r2SCAN gives a film, in (100) orientation, of CoNiCu (film thickness ca. 12 Å, {0001} surface in the underlying hexagonal setting) a DOS within ~0.2 eV of EF of 0.824 states/eV per atom, a spin polarisation in the vicinity of the Fermi level of -62.81 % and a maximum local spin moment of 1.969 μ_B.
LDA predicts that Au substituting for Cu in fluorite-type Al2Cu (space group Fm-3m) (1 in 8) has a DOS within ~0.4 eV of EF of 0.280 states/eV per atom.
RPBE gives the (11-20) surface of wurtzite BP (film thickness 4.7 Å) a calculated minimum vertical band gap of 0.743 eV. In the lab, BP (F-43m) shows a smallest direct gap of 4.25 eV (film, photo- and electroreflectance).
rev-vdW-DF2 predicts that BN (space group Fmm2) has a harmonic average of the effective mass of holes over crystal directions of 0.927 m_0.